{"formula": "Zr2VMo2", "sg": "R-3m", "xc": "HISS", "remark": "without LO-TO splitting", "highest zone-center phonon frequency [cm⁻¹]": 233}
{"formula": "InAl2As2Bi", "sg": "P3m1, #156", "xc": "SevenNet-0 (machine-learned potential)", "formation energy [eV per atom]": -0.21}
{"formula": "La-Mn-Sn compound La2MnSn", "sg": "R3m, #160", "xc": "PET-OMat-S (machine-learned potential)", "remark": "not the ground state; without LO-TO splitting", "highest zone-center phonon frequency [cm⁻¹]": 188}
{"formula": "barium magnesium phosphide (BaMg5P4)", "sg": "P-3m1, #164", "xc": "PBEsol", "computed band gap [eV]": 0.77}
{"formula": "barium lanthanum ruthenium oxide (Ba2LaRuO6)", "sg": "P-1, #2", "case": "+0.5% biaxial strain in the (100) plane", "xc": "HSE06", "remark": "not the ground state", "net magnetic moment [μB per atom]": 0.30}
{"formula": "BiSbAlS4I", "sg": "Cm, #8", "xc": "HSE06+D3(BJ)", "volume [Å³ per atom]": 23.5}
{"formula": "Mo2O2I7Br", "sg": "P1, #1", "xc": "r²SCAN+rVV10", "remark": "doubtful: this method may have relaxed the cell to another structure than the given one; without LO-TO splitting", "highest zone-center phonon frequency [cm⁻¹]": 841}
{"formula": "tantalum titanium carbide (TaTiC2)", "sg": "Pmmn, #59", "xc": "r²SCAN+SOC", "volume [Å³ per atom]": 10.6}
{"formula": "zinc-blende gallium antimonide", "xc": "BLYP", "computed band gap [eV]": 0.00, "measured": "band gap 0.7 eV (zincblende, 300 K)"}
{"formula": "ScTi5", "sg": "P-62m", "xc": "PBEsol", "bulk modulus [GPa]": 104}
{"formula": "magnesium zinc telluride (Mg3ZnTe4)", "sg": "R-3m, #166", "xc": "r²SCAN+D3(BJ)", "remark": "doubtful: the gap is so narrow that the bands may be crossed or inverted", "computed smallest direct gap [eV]": 0.561}
{"formula": "Al4SeS3Cl4", "sg": "P3m1, #156", "xc": "B3LYP", "computed band gap [eV]": 5.36}
{"formula": "Mg-Ni-Rh compound Mg4NiRh", "sg": "Cmmm, #65", "case": "-1% biaxial strain in the (010) plane", "xc": "r²SCAN-L", "density of states within about 0.2 eV of the Fermi level [states/eV per atom]": 0.398, "energy relative to the unstrained cell [meV/atom]": 1.696, "mean in-plane stress, positive in tension [GPa]": -1.336}
{"formula": "cobalt zinc silicide (Co2ZnSi2)", "sg": "P4/mbm, #127", "xc": "LAK", "remark": "doubtful: it includes the strain energy of another functional's geometry", "formation energy [eV per atom]": -0.01}
{"formula": "silicon phosphide (SiP)", "sg": "R3m, #160", "case": "+3% uniaxial strain along [1-100], other dimensions held", "xc": "HSE06+D3(BJ)", "computed smallest direct gap [eV]": 2.322, "measured": "unstrained SiP (Cmc21): band gap 1.71 eV"}
{"formula": "cadmium gallium telluride (CdGa2Te4)", "sg": "P-42m, #111", "xc": "r2SCAN", "density [g/cm³]": 5.520, "mean distance to the nearest neighbour [Å]": 2.681, "lattice constant a [Å]": 6.005, "lattice constant c [Å]": 6.359, "mean distance from the Te site to its 3 nearest neighbours [Å]": 2.711, "measured": "CdGa2Te4 (I-4): density 5.771 g/cm³ (X-ray diffraction)"}